Computed values

formula; symmetry; case; method; remark; result; expt.
TaP (tantalum monophosphide); Fm-3m, #225; -; SevenNet-l3i5 (machine-learned potential); -; V/N 16.0 Å³ per atom; -
BaPb2Sn3O9 (barium lead tin oxide); P4/mmm, #123; -; PBE; -; electron effective mass m* 0.20 m_e; -
AlB5N6; P-62m, #189; -; PBE+D3(BJ); -; "lattice parameter along the a axis 4.527 Å; lattice parameter c 6.423 Å; crystallographic density D_x 2.404 g/cm³; average nearest-neighbor distance ⟨d_NN⟩ 1.487 Å; shortest B–X distance (X in the first shell) 1.412 Å; maximum first-shell bond length around boron 1.510 Å"; -
Mg5Zn2O7 (magnesium zinc oxide); C2/m, #12; uniaxial [010] strain of +3%; r²SCAN; -; V/N 9.6 Å³ per atom; -
Li6SbFe5O12; C2; -; PBE+U; -; V/N 10.6 Å³ per atom; -
BiSbSe2Te; C2/m, #12; uniaxial [001] strain of -2%; PBE+D3(BJ); -; "maximum first-shell bond length around tellurium 3.188 Å; average transverse strain 0.707 %"; -
cubic aluminum monophosphide; -; biaxially strained by +1.6% in the (001) plane, cell otherwise fixed; PBE+D3(BJ); -; electron effective mass m* 0.33 m_e; -
ordered MoSe0.5Te1.5; P3m1, #156; -; rev-vdW-DF2; -; V/N 24.0 Å³ per atom; -
HfS2 (hafnium(IV) sulfide); -; atomically thin sheet, uniaxial strain of +3% in the sheet plane, transverse to the shortest primitive vector; PBE; -; "energy difference ΔE with respect to the unstrained lattice 8.035 meV per atom; uniaxial stress (tension positive) 2.194 N/m"; -
PbHgS2 (lead mercury sulfide); R-3m, #166; -; SevenNet-l3i5 (machine-learned potential); without LO-TO splitting; highest phonon wavenumber at q = 0 (without LO–TO splitting) 239 cm⁻¹; -
In2GaAsN4; I-4; -; SevenNet-l3i5 (machine-learned potential); -; E_f 0.17 eV atom⁻¹; -
tetragonal germanium oxide; -; (001) in-plane biaxial strain of -1.5%; r²SCAN; -; V/N 9.2 Å³ per atom; unstrained GeO2 (P42/mnm): volume 9.21 Å³/atom (diffraction)
Co2AlO4 (cobalt aluminum oxide); Imma, #74; -; PBE+U; -; highest spin moment of any atom 2.680 Bohr magnetons; -
W3Mo5N8; P-3m1; -; PET-OMat-S (machine-learned potential); -; bulk modulus B 361 GPa; -
Hf2TiS5Se; -; sheet, on the lattice of Hf2ZrS5Se; WC; -; electron affinity 5.65 eV; -
SiCl3; C2/m; -; MACE-MPA-0+D3(BJ) (machine-learned potential); -; min. optical phonon freq. at Γ (imag. as negative) 34.08 cm⁻¹; -
MnHfO3 (manganese hafnium oxide); R-3, #148; -; PBEsol; doubtful; electron effective mass m* 0.88 m_e; -
BaSr2Ta3O9; P4/mmm; -; SCAN; doubtful: it includes the strain energy of another functional's geometry; E_f -3.14 eV atom⁻¹; -
anatase hafnium dioxide; I41/amd, #141; -; GLLB-SC; -; theoretical minimum direct energy gap 7.840 eV; HfO2 (monoclinic, P21/c): smallest direct gap 5.61 eV (powder, 300 K, diffuse reflectance)
V-Fe-Cd-Al compound V3Fe2Cd6Al2; I-43m, #217; -; PBE; -; lattice parameter along the a axis 9.709 Å; -
Ca3ScCrO6; R-3c; -; PBE+U; -; V/N 12.4 Å³ per atom; -
ordered Ta0.5Nb0.5P; Pmm2, #25; biaxially strained by -3% in the (001) plane, cell otherwise fixed; PET-OMAD-S (machine-learned potential); -; "energy difference ΔE with respect to the unstrained lattice 45.06 meV per atom; ⟨σ_∥⟩ (tension positive) -16.64 GPa"; -
LaIrGe (lanthanum iridium germanide); I41md, #109; uniaxial [001] strain of -1.6%; PET-OMat-S (machine-learned potential); -; V/N 23.0 Å³ per atom; -
C6HfSi5; P3m1, #156; -; PBEsol; without LO-TO splitting; highest phonon wavenumber at q = 0 (without LO–TO splitting) 921 cm⁻¹; -
ordered Ge0.5Si2.5N4; F-43m, #216; -; LDA; -; theoretical minimum direct energy gap 3.454 eV; -
ordered InTe0.25Se0.5S0.25; P3m1, #156; P3m1 configuration, 12% heteroatomic pairs; PBE+D4; -; relative energy vs. the P3m1 ordering with 25% heteroatomic pairs 0.323 meV per atom; -
rutile TaO2; P42/mnm; -; PBEsol; -; E_f -2.68 eV atom⁻¹; -
PtPdGeSi; Pmn21; on the lattice of PtNiGeSi; rev-vdW-DF2; -; density of states at the Fermi level 0.237 states/eV per atom; -
Cs4InNbBr12; R-3m; +0.8% uniaxial strain along [11-20]; PBE; doubtful; harmonic average of the effective mass of holes over crystal directions 2.240 m_e; -
Ba3Hf2SnO9; P4/mmm; -; PBE; -; V/N 14.8 Å³ per atom; -
Ca2TiPbO6 (calcium titanium lead oxide); P4/mmm, #123; -; LDA; doubtful: it includes the strain energy of another functional's geometry; E_f -2.58 eV atom⁻¹; -
ordered In0.2Ga0.8P; I-4, #82; -; GFN1-xTB (tight binding); -; bulk modulus B 72 GPa; -